DFT results

[DFT (PBEsol)] BaLiIn3 (space group I-4m2), on the lattice of BaZnIn3: lowest zone-center optical phonon frequency (negative if imaginary) = 44.63 cm-1
[LAK] TiNbMoAl (space group P4mm): mean density of states in a window of roughly ±0.2 eV centred on EF = 0.469 states/eV per atom, average Fermi velocity = 2.813 10⁵ m/s
[r2SCAN meta-GGA] GePtS3Se (space group C2/m): formation enthalpy = -0.42 eV per atom
[DFT (PBEsol)] BeZn3S4 (space group Amm2): average volume per atom = 17.9 Å^3/atom
[r2SCAN meta-GGA] tetragonal B2NP (space group P-4m2), 6 GPa: average volume per atom = 8.5 Å^3/atom
[PET-OMAD-S (machine-learned potential)] VB2 (space group R-3m), on the lattice of WB2: lowest zone-center optical phonon frequency (negative if imaginary) = 253.8 cm-1
[MACE-MPA-0 (machine-learned potential)] Sr2Au (space group Pnnm) (remark: without LO-TO splitting): highest Γ-point phonon frequency = 118 cm-1
[DFT (PBEsol)] tetragonal ZnLiKSe2 (space group I-4m2), at the lattice parameters of KLiZnS2: theoretical energy gap = 2.16 eV
[PET-OMAD-S (machine-learned potential)] cubic ZrSi (space group F-43m): average volume per atom = 27.0 Å^3/atom; vs measured: ZrSi (Cmcm): volume 17.49 Å³/atom (diffraction)
[HSE06 hybrid DFT] cubic AgY2Mg (space group Fm-3m) (remark: doubtful: it includes the strain energy of another functional's geometry): formation enthalpy = -0.20 eV per atom
[MACE-MPA-0 (machine-learned potential)] orthorhombic Al3CuNiRh (space group Amm2): lowest zone-center optical phonon frequency (negative if imaginary) = 106.5 cm-1
[r2SCAN meta-GGA] orthorhombic NiYC2 (space group Amm2): formation enthalpy = -0.51 eV per atom